tetragonal SnHgMg (P4mm, No. 99) was studied in r2SCAN, where its density equals 8.27 g/cm³, its energy above competing phases equals 100 meV/atom, its cohesive energy equals 1.86 eV/atom and its states at Fermi level equals 0.37 per eV per atom.
Experiment gives RhHf (Pm-3m) a formation enthalpy of -0.996 eV per atom (give or take 0.023). Within r2SCAN, CsCl-type RhHf is found to have an energy of formation of -0.89 eV per atom.
Within r2SCAN+rVV10, trigonal PdBrF (P3m1, No. 156) is found to have an energy of formation of -0.88 eV per atom.
Within r2SCAN, Lu6(BO3)4(CO3)2(C2O4) (C2/c) is found to have a volume of 13.0 Å³ per atom.
tetragonal AlNaSiO<sub>4</sub> (I-4, No. 82) was studied in a learned potential, harmonic, on a structure that the potential relaxed and DFT didn't, where its lowest optical phonon at Γ (negative if imaginary) by a learned potential equals 126 cm⁻¹, its highest phonon at Γ without the LO shift by a learned potential equals 987 cm⁻¹, its lowest phonon among the waves that double the cell (negative if imaginary) by a learned potential equals 22 cm⁻¹, its most imaginary phonon (negative, or 0 if there is none) by a learned potential equals 0 cm⁻¹, its top of the phonon spectrum by a learned potential equals 1115 cm⁻¹ and its mean phonon frequency by a learned potential equals 478 cm⁻¹.
Within r2SCAN+rVV10, tetragonal In<sub>4</sub>CaI<sub>4</sub>Br<sub>2</sub> (P4/mnc, No. 128) is found to have a shear modulus of 9.5 GPa and a Young's modulus of 24.2 GPa.
cubic NH<sub>4</sub>Cl (P-43m, No. 215) was studied in HSE06, where its calculated least direct gap equals 6.59 eV.
Within r2SCAN+rVV10, cubic BiTlS<sub>2</sub> (Fd-3m, No. 227) is found to have a density-of-states mass of the electrons of 0.38 mₑ, an electron mass in the lightest direction of 0.18 mₑ, an electron mass in the heaviest direction of 0.18 mₑ, an electrons' distance to the next band at their edge of 0.00 eV, a density-of-states mass of the holes of 0.37 mₑ and a hole mass in the lightest direction of 0.19 mₑ.
tetragonal Ti<sub>2</sub>Si (I4/mcm, No. 140) was studied in r2SCAN, where its energy of formation equals -0.71 eV per atom.
monoclinic SnCrCsSe<sub>4</sub> (Pm, No. 6) was studied in r2SCAN+rVV10, where its volume equals 30.4 Å³ per atom.
Within HSE06, tetragonal Rb<sub>2</sub>SeBr<sub>4</sub> (P4/mmm, No. 123) is found to have a calculated band gap of 2.44 eV.
Within r2SCAN, Bi2GaReO8 (Amm2) is found to have a calculated band gap of 3.53 eV.
Ba2H3Br (P-3m1) was studied in r2SCAN, Reuss's bound at 300 K, where its Reuss bulk modulus at 300 K by r2SCAN equals 28 GPa.
RhSi2P2 (C2/c) was studied in r2SCAN, where its net moment equals 0.00 μB per atom.
Within r2SCAN, LiBa2(BO3)F2 (Pmc21) is found to have a net moment of 0.00 μB per atom.
Within r2SCAN, orthorhombic Pt<sub>3</sub>Ge<sub>2</sub> (Cmcm, No. 63) is found to have an energy of formation of -0.43 eV per atom.